Computed values

Within DFT-HSE06, MgZn5S3Se3 [P3m1] is found to have a theoretical direct band gap of 2.738 eV. Rb4TeSeS4 [No. 8] (lattice fixed to that of Cs4TeSeS4) was studied in DFT-HSE06, where its theoretical direct band gap equals 2.081 eV. Al3BP3As [Pmm2] was studied in r²SCAN+D3(BJ), where its theoretical direct band gap equals 0.866 eV. SnGeO2 [P4/nmm] was studied in DFT-HSE06, where its theoretical direct band gap equals 2.655 eV. Within DFT-HSE06, VZnAgSO$_3$ [#1] is found to have a theoretical direct band gap of 3.265 eV. Al$_2$PBi [#122] was studied in r²SCAN+D3(BJ), where its theoretical direct band gap equals 1.210 eV. SrZrF6 [Fm-3m] was studied in AM05, where its theoretical direct band gap equals 7.065 eV. Within DFT-HSE06, Cu$_2$Sc$_2$Ba$_3$O$_5$S$_2$ [#139] (-2.25% [001] uniaxial strain, lateral dimensions fixed) is found to have a theoretical direct band gap of 2.964 eV. Experimentally, unstrained Cu2Sc2Ba3O5S2 (I4/mmm) has a band gap of 3.24 eV (powder, diffuse reflectance). La2PbTiO6 [R-3] was studied in HSE12s, where its theoretical direct band gap equals 3.344 eV. Bi$_4$Se$_3$O$_4$ [#38] (ε$_{biax}$ = -3.6% in the (010) plane, all other strains zero) was studied in DFT (LDA), where its theoretical direct band gap equals 1.044 eV. HfZn$_2$O$_4$ [#12] (ε$_{biax}$ = +0.5% in the (010) plane) was studied in r²SCAN+D3(BJ)-ATM, where its theoretical direct band gap equals 3.314 eV. MgSe$_2$ [#166] (ε$_{biax}$ = +3.6% in the (0001) plane, all other strains zero) was studied in SCAN, where its theoretical direct band gap equals 0.550 eV. NbTaMg$_4$N$_6$ [#8] was studied in DFT-HSE06, where its theoretical direct band gap equals 4.121 eV. tetragonal SiS2 [I-42d] (-1.6% biaxial strain in the (001) plane) was studied in GW (G0W0@r²SCAN), where its theoretical direct band gap equals 4.743 eV. Within DFT-HSE06, Al$_2$Na$_2$SSe$_3$ [#5] is found to have a theoretical direct band gap of 3.902 eV. InPt$_2$Ti$_2$Sb [#122] was studied in DFT-PBEsol, where its theoretical direct band gap equals 0.740 eV.